optB88-vdW gives hexagonal rubidium antimonide (remark: without LO-TO splitting) a highest zone-center phonon frequency of 95 cm⁻¹.

PET-OMAD-S (machine-learned potential) predicts that SrAg₂Si₂ in I4/mmm, #139 (+2% biaxial strain in the (001) plane, other dimensions held) (remark: without LO-TO splitting) has a highest zone-center phonon frequency of 392 cm⁻¹.

GFN1-xTB (tight binding) gives B3NP2 in P3m1 (remark: without LO-TO splitting) a highest zone-center phonon frequency of 970 cm⁻¹.

PBE predicts that zinc-blende aluminum phosphide in F-43m, #216 (-1% biaxial strain in the (110) plane) (remark: without LO-TO splitting) has a highest zone-center phonon frequency of 436 cm⁻¹. Measurements on unstrained AlP (sphalerite, F-43m) find a zone-centre TO phonon of 439 cm⁻¹ (298 K).

PET-OMAD-S (machine-learned potential) predicts that SiGe₅ in I-4m2, #119 (at 1.5 GPa) (remark: without LO-TO splitting) has a highest zone-center phonon frequency of 391 cm⁻¹.

MACE-MPA-0 (machine-learned potential) gives Y₃Sc₂AlN₆ in Cm, #8 (remark: without LO-TO splitting) a highest zone-center phonon frequency of 613 cm⁻¹.

PET-OMAD-S (machine-learned potential) predicts that GaB4N3P2 in R3m (remark: without LO-TO splitting) has a highest zone-center phonon frequency of 1112 cm⁻¹.

PBEsol predicts that magnesium germanium nitride in P3m1, #156 (at 8 GPa) (remark: without LO-TO splitting) has a highest zone-center phonon frequency of 851 cm⁻¹.

RPBE predicts that Mn2PtNi in Pmmm (+1.5% biaxial strain in the (001) plane) (remark: doubtful; without LO-TO splitting) has a highest zone-center phonon frequency of 273 cm⁻¹.

MACE-MPA-0 (machine-learned potential) predicts that ordered W₀.₅Mo₀.₅N in P6₃/mmc, #194 (remark: without LO-TO splitting) has a highest zone-center phonon frequency of 604 cm⁻¹.

rVV10 gives ordered W₀.₅Mo₀.₅Te₂ in Pmma, #51 (+1% uniaxial strain along [001], other dimensions held) (remark: without LO-TO splitting) a highest zone-center phonon frequency of 264 cm⁻¹.

PET-OMat-S (machine-learned potential) gives LuMn₂Sb₂ in P-3m1, #164 (remark: without LO-TO splitting) a highest zone-center phonon frequency of 193 cm⁻¹.

PET-OMat-S (machine-learned potential) gives orthorhombic perovskite barium titanate (+1.5% uniaxial strain along [010]) (remark: without LO-TO splitting) a highest zone-center phonon frequency of 568 cm⁻¹. As measured, unstrained BaTiO3 (Amm2) has a highest zone-centre phonon of 532 cm⁻¹ (Raman scattering).

LDA predicts that AsI3 in R-3 (at 2 GPa) (remark: without LO-TO splitting) has a highest zone-center phonon frequency of 213 cm⁻¹. Experiment gives AsI3 (R-3) at ambient pressure a highest zone-centre phonon of 216 cm⁻¹ (solid-state vibrational spectra).

PBEsol gives AlSc₄InN₆ in C2/m, #12 (remark: without LO-TO splitting) a highest zone-center phonon frequency of 639 cm⁻¹.

PBE gives titanium nitride (+4.5% shear strain between [001] and [110]) (remark: without LO-TO splitting) a highest zone-center phonon frequency of 512 cm⁻¹.

PBE predicts that RbLaS₂ in R-3m, #166 (+2% biaxial strain in the (0001) plane, other dimensions held) (remark: without LO-TO splitting) has a highest zone-center phonon frequency of 224 cm⁻¹.

PET-OMat-S (machine-learned potential) gives NiCu₄ in R-3m, #166 (remark: without LO-TO splitting) a highest zone-center phonon frequency of 269 cm⁻¹.

PBEsol gives rhombohedral lanthanum aluminate in R-3c, #167 (+2.25% uniaxial strain along [11-20], other dimensions held) (remark: without LO-TO splitting) a highest zone-center phonon frequency of 724 cm⁻¹.

vdW-DF-cx gives layered lithium cobalt oxide (+1.5% uniaxial strain along [0001], other dimensions held) (remark: without LO-TO splitting) a highest zone-center phonon frequency of 574 cm⁻¹. In the lab, unstrained LiCoO2 (rhombohedral layered, R-3m) shows a highest zone-centre phonon of 595 cm⁻¹ (Raman spectroscopy).

WC predicts that NaAuSe in P4/nmm (remark: without LO-TO splitting) has a highest zone-center phonon frequency of 183 cm⁻¹.

bond-order (force field) predicts that Cd3Se2Te in Cmc21 (-2.4% uniaxial strain along [100]) (remark: without LO-TO splitting) has a highest zone-center phonon frequency of 227 cm⁻¹.

PBEsol gives ordered AlP₀.₅As₀.₅ in R3m, #160 (remark: without LO-TO splitting) a highest zone-center phonon frequency of 422 cm⁻¹.

SevenNet-l3i5 (machine-learned potential) predicts that GeSb₂S₄ in R-3m, #166 (remark: without LO-TO splitting) has a highest zone-center phonon frequency of 361 cm⁻¹.